First-principles data

Compound & Symmetry & Case & Method & Remark & Result & experimental value \\
\hline
GaNi2Ca & P63/mmc & - & hybrid DFT (HSE06) & - & calculated energy gap 0.00 eV & - \\
NiCu3O4 & Fmmm & - & r2SCAN+rVV10 & - & average DOS within approximately ±0.4 eV of the Fermi level 0.225 states/eV per atom; spin polarization ratio near the Fermi energy 0.13 %; largest on-site spin moment 0.643 μB; E_mix (ref. CuO and NiO, both P42/mmc) -35.34 meV/atom & - \\
Pb6S2Se3Te & P3m1 & neutral Se-on-S antisite (site 1 of 2), 36-atom cell & DFT (r2SCAN) & - & average outward breathing displacement of the defect's nearest neighbours 0.060 angstrom; largest displacement of a host atom 0.061 angstrom & - \\
TaHfGe & P4/nmm & - & DFT-PBEsol & - & average DOS within approximately ±0.2 eV of the Fermi level 0.394 states/eV per atom & - \\
PtPd4Bi & C2/m & Sn substituting for Bi, 1 in 6 & MACE-MPA-0 (machine-learned potential) & - & substitutional energy -0.94 eV & - \\
ordered RbMg0.5Cd0.5F3 & P4/mmm & Zn_Cd center, 1/4 substitution & DFT (r2SCAN) & - & length of lattice vector a 5.919 angstrom; lattice parameter c 4.226 angstrom; average bond length at the dopant site (6 nearest neighbors) 2.064 angstrom; change in average atomic volume -2.696 % & - \\
Al4ScLa & Pmma & Ga_Al center (site 1 of 3), 1/16 substitution & DFT (r2SCAN) & - & average DOS within approximately ±0.4 eV of the Fermi level 0.510 states/eV per atom & - \\
Nb2CuSn & P4/mmm & neutral Sn vacancy, 32-atom cell, from the pure elements & DFT-PBEsol & - & defect formation energy 3.43 eV & - \\
Ir2Y5 & C2/c & - & DFT (r2SCAN) & - & average DOS within approximately ±0.4 eV of the Fermi level 0.935 states/eV per atom & - \\
CrNaSe2 & R3m & (11-20)-oriented surface, slab thickness = 9.3 Å & DFT (r2SCAN) & - & ionisation energy 4.50 eV & - \\
stannite Cu2CdGeSe4 & I-42m & Sb substituting for Ge, 1 in 4 & DFT-PBEsol & - & substitutional energy 1.00 eV & - \\
Bi2GaZr3Hf3 & P-62m & - & DFT (r2SCAN) & - & average DOS within approximately ±0.4 eV of the Fermi level 0.390 states/eV per atom & - \\
zero-dimensional perovskite tetracesium lead hexabromide & R-3c & Bi_Pb center, 1/4 substitution & DFT-PBEsol & - & calculated largest gap near EF 2.776 eV; calculated E_gap (HOMO-LUMO) 0.000 eV & undoped Cs4PbBr6 (R-3c): optical gap = 3.6 eV (powder, 295 K, diffuse reflectance) \\
NbTi4HfN6 & P4mm & vanadium substituting for Hf, 1/4 substitution & DFT (r2SCAN) & - & length of lattice vector a 3.047 angstrom; lattice parameter c 12.92 angstrom; average bond length at the dopant site (6 nearest neighbors) 2.149 angstrom; change in average atomic volume -1.444 % & - \\
Cu4NiCo & R-3m & - & DFT-PBEsol & - & average volume per atom 13.2 A^3/atom & - \\
LiNbO2 & P63/mmc & Mn substituting for Li, 25% Mn & hybrid DFT (HSE06) & - & calculated E_gap (HOMO-LUMO) 0.000 eV; net spin magnetization integrated over the cell 4 μB; largest on-site spin moment 3.763 μB & - \\
PtSnGe & F-43m & - & r2SCAN+SOC & - & average volume per atom 20.4 A^3/atom & - \\
rock-salt InSe & Fm-3m & (001) surface, 11.6 Å film & DFT (r2SCAN) & - & average DOS within approximately ±0.2 eV of the Fermi level 0.396 states/eV per atom & - \\
NiLi2O2 & - & (0001)-oriented film, ca. 10 Å thick & LDA+U & - & magnetic moment 0.40 Bohr magnetons per atom & - \\
AlZr4As & P4/mcc & (101)-oriented surface, slab thickness = 8.4 Å & r2SCAN+SOC & - & average DOS within approximately ±0.2 eV of the Fermi level 0.806 states/eV per atom & - \\
MnCu2AgSe4 & I-42m & Cd_Ag center, 1/4 substitution & DFT-PBEsol & - & length of lattice vector a 5.618 angstrom; lattice parameter c 10.80 angstrom; average bond length at the dopant site (4 nearest neighbors) 2.631 angstrom; change in average atomic volume 1.033 % & - \\
ordered Cs0.5Rb0.5H & P4/mmm & neutral V_Rb center, 32-atom supercell, elemental reference states & DFT (LDA) & doubtful: it includes the strain energy of another functional's geometry & defect formation energy 2.44 eV & - \\
ordered Ga0.75Al1.25NP & Pm & neutral V_P center (site 1 of 4), 32-atom supercell, elemental reference states & DFT-PBEsol & - & defect formation energy 2.56 eV & - \\
RuSeTe & P213 & neutral Se-on-Ru antisite, 24-atom cell & DFT (r2SCAN) & - & calculated E_gap (HOMO-LUMO) 0.018 eV & - \\